DFT results

Formula	Symmetry	Case	Method	Calculated band gap [eV]	experimental value
Ag1 Ca1 Cl1 Se1	No. 166	-	HSEsol	2.48	-
BaSrSn2S4	P2/m	on the lattice of BaSrSn2Se4	HSE06	1.97	-
Al4 As1 P2 Sb1	No. 156	-	r2SCANh	1.22	-
Ba2CaZn	Cmm2	-	r2SCAN	0.00	-
Al2 As1 P1	No. 26	uniaxial strain ∥ [100]: +1.5%	DSH	2.42	-
Mo2 S5 Se3 Ti2	No. 156	+1.12% [11-20]/[1-100] shear strain	HSE06+D3(BJ)	0.00	-
Fe1 Sn2	No. 69	-	LDA	0.00	-
WPt2	Immm	-2.25% uniaxial strain along [100], other dimensions held	PBEsol	0.00	-
antifluorite K2O	-	-	GW (G0W0@r2SCAN)	3.24	-
Au2 Mo1 Ta1	No. 47	in the TaMoIr2 lattice	LDA	0.00	-
Ta2NbW3C4	Pm	-	PBEsol	0.00	-
Ag2 As1 O8 P1 Sr2	No. 38	uniaxial strain ∥ [010]: +1%	HSE06	3.37	-
Nb2Ru3Sn2	R3m	-	B3LYP+SOC	1.10	-
C54 TiSi2	No. 70	uniaxial strain ∥ [100]: +1.2%	HSE06	0.00	unstrained TiSi2 (Fddd): band gap = 0 eV (a metal, no gap)
Li1 O1	No. 136	external pressure of 3 GPa	RS-DDH	7.74	Li1 O1 (P63/mmc) at ambient pressure: optical gap = 3.0 eV (powder, 295 K, UV/Vis diffuse reflectance)
V2CSi	Pmn21	on the lattice of Mo2CSi	HSE06	0.00	-